Computed values

* Br3HS3Zr2 in Cm, No. 8: a fit to the RPA's screening (on r2SCAN's bands) inverse screening length μ 1.22 Å⁻¹
* S2ThY in R-3m, No. 166: PBEsol atomic volume 21.4 Å^3/atom
* AgBiCa in P-62m, No. 189: r²SCAN calculated density 7.47 g/cm^3, decomposition energy (negative if stable) -24 meV/atom, electronic DOS g(E_F) 0.00 per eV per atom
* RbAsSe2 in Cc: DD-r2SCANH with spin-orbit coupling lowest direct band-to-band transition energy minus band gap in DD-r2SCANH 0.20 eV
* Ra2LuTaO6 in Fm-3m: HSE06 atomic volume 15.2 Å^3/atom
* AlPtSi in Pnma, No. 62: r²SCAN net spin moment 0.00 Bohr magnetons per atom
* CeOs4P12 in Im-3: r²SCAN net spin moment 0.00 Bohr magnetons per atom
* Cs2Mo3P3 in P-6m2, No. 187: r2SCAN+rVV10, from the Fermi surface ⟨ħω_p⟩ 1.61 eV
* ordered BiI0.5Cl0.5 in C2/m, No. 12: r2SCAN+D3 atomic volume 36.8 Å^3/atom
* Ga2La in P6/mmm, No. 191: r2SCAN+rVV10 net spin moment 0.00 Bohr magnetons per atom
* IRaTe in C2/m, No. 12: r2SCAN+rVV10 atomic volume 41.5 Å^3/atom
* CuLuPbS3 in Cmcm, No. 63: r2SCAN, of the electrons alone, at long wavelengths Δn 0.141, index of refraction (n) 3.000
* AgAs3K2Se6 in P21/c, No. 14: r2SCAN+rVV10 atomic volume 27.8 Å^3/atom; vs experiment: volume = 27.89 Å³/atom (diffraction)
* BaAuO2 in P4/mmm: r2SCAN+rVV10 calculated density 9.12 g/cm^3, cohesive energy per atom 4.55 eV/atom, electronic DOS g(E_F) 0.11 per eV per atom
* Cl3LiMg in R3, No. 146: LDA attenuation length at a wavelength of 30.4 nm from time-dependent DFT 348.2 nm, attenuation length at a wavelength of 58.4 nm from time-dependent DFT 12.7 nm, TDDFT reflectance at 30.4 nm 0.25 %, TDDFT reflectance at 58.4 nm 8.2 %, absorption length ratio L_abs(30.4 nm)/L_abs(58.4 nm) 27.3
* BaCl2F2Pb in P4mm, No. 99: HSE06 theoretical E_gap 5.10 eV